Calculated properties

formula, symmetry, case, theory, remark, result, expt.
TiV, Pmmn, -, r2SCAN, doubtful, mean Fermi velocity ⟨vF⟩ 2.651 10⁵ m/s, -
hcp Y, -, -1.2% biaxial strain in the (0001) plane, PBE, doubtful, mean Fermi velocity ⟨vF⟩ 2.468 10⁵ m/s, -
monoclinic Pt2AuAg, "P2/m, monoclinic", -, PBEsol, doubtful, mean Fermi velocity ⟨vF⟩ 6.227 10⁵ m/s, -
trigonal MnGeN2, "P3m1, trigonal", "+2% biaxial strain in the (0001) plane, other dimensions held", PBE, not the ground state, mean Fermi velocity ⟨vF⟩ 2.775 10⁵ m/s; maximum site-projected spin moment 3.020 μ_B; half-trace of the in-plane stress tensor (compression negative) 0.889 GPa, "unstrained MnGeN2 (phase not stated): ordered moment = 4.8 μB (for Mn, 4.2 K)"
trigonal PbSiCSn, "P3m1, trigonal", on the lattice of GeSiCSn, AM05, doubtful, mean Fermi velocity ⟨vF⟩ 4.202 10⁵ m/s, -
L10 NiCu, P4/mmm, -, PBE, -, mean Fermi velocity ⟨vF⟩ 2.725 10⁵ m/s, -
trigonal AuNiPdSn, "P3m1, trigonal", -, PBEsol, -, mean Fermi velocity ⟨vF⟩ 3.806 10⁵ m/s, -
rhombohedral ordered Zr0.5Ti0.5Ge, "R-3m, rhombohedral", -1.6% uniaxial strain along [0001], rev-vdW-DF2, doubtful, mean Fermi velocity ⟨vF⟩ 3.887 10⁵ m/s, -
alpha-MnTe, -, -1% biaxial strain in the (0001) plane, PBE, -, mean Fermi velocity ⟨vF⟩ 3.103 10⁵ m/s; maximum site-projected spin moment 3.836 μ_B; E(ε) − E(0) 1.455 meV per atom; half-trace of the in-plane stress tensor (compression negative) -0.747 GPa, "unstrained MnTe (P63/mmc): ordered moment = 4.35 μB (single crystal, for Mn, single-crystal neutron diffraction at 90 K)"
tetragonal Tl2SbBi, "P4/mmm, tetragonal", -, PBE+D3(BJ), doubtful, mean Fermi velocity ⟨vF⟩ 6.299 10⁵ m/s, -
CoFe, Pm-3m, -, PBE, doubtful, mean Fermi velocity ⟨vF⟩ 3.603 10⁵ m/s, -
tetragonal CuAl2, "I4/mmm, tetragonal", -, PBEsol, doubtful, mean Fermi velocity ⟨vF⟩ 10.33 10⁵ m/s, -
δ-ZrH2, Fm-3m, -, LDA, -, mean Fermi velocity ⟨vF⟩ 2.646 10⁵ m/s, -
Co2FeTl, Fm-3m, -, LDA, -, mean Fermi velocity ⟨vF⟩ 4.419 10⁵ m/s; maximum site-projected spin moment 2.776 μ_B, -
tetragonal Ti2PtAu, "P4/mmm, tetragonal", -, PBEsol, doubtful, mean Fermi velocity ⟨vF⟩ 3.234 10⁵ m/s, -
cubic ZrAu, "Pm-3m, cubic", on the lattice of TiAu, PBEsol, -, mean Fermi velocity ⟨vF⟩ 4.708 10⁵ m/s, -
Au3Cu, Pm-3m, +0.5% biaxial strain in the (001) plane, PBEsol, -, mean Fermi velocity ⟨vF⟩ 8.852 10⁵ m/s, -
EuO, Fm-3m, -, PBE, -, mean Fermi velocity ⟨vF⟩ 1.364 10⁵ m/s; maximum site-projected spin moment 6.572 μ_B, "ordered moment = 6.9 μB (rock salt, for Eu)"
cubic Mg2TlCd, "F-43m, cubic", -, PBEsol+D3(BJ)-ATM, doubtful, mean Fermi velocity ⟨vF⟩ 11.96 10⁵ m/s, -
tetragonal TiPt2Pd, "P4mm, tetragonal", -, PBE, -, mean Fermi velocity ⟨vF⟩ 3.981 10⁵ m/s; spin polarization near the Fermi level -0.67 %; maximum site-projected spin moment 0.296 μ_B, -
cubic ZrSe2, "Fm-3m, cubic", -, r2SCAN, -, mean Fermi velocity ⟨vF⟩ 3.387 10⁵ m/s, -
tetragonal AuAlO2, "P4/mmm, tetragonal", -, r2SCAN, -, mean Fermi velocity ⟨vF⟩ 1.886 10⁵ m/s, -
tetragonal AgTe2Se, "I4/mmm, tetragonal", -4.5% uniaxial strain along [001], SCAN, -, mean Fermi velocity ⟨vF⟩ 7.362 10⁵ m/s; uniaxial normal stress (compression negative) -3.768 GPa, -
hexagonal HfRuN2, "P-6m2, hexagonal", -, PW91, doubtful, mean Fermi velocity ⟨vF⟩ 2.657 10⁵ m/s, -